DFT results

According to a Pourbaix diagram (r2SCAN+rVV10, with tabulated energies of ions and oxides), Ca4HfSi4O14·5H2O [P1] (pH: 7) has an energy above the Pourbaix hull at pH = 7 and E = 1.23 V of 0.10 eV per atom, a fraction of non-O, non-H atoms dissolved or released as gas at pH 7 and 1.23 V of 78 % and a V(O-containing solid products)/V(parent) at pH 7, E = 1.23 V of 0.2.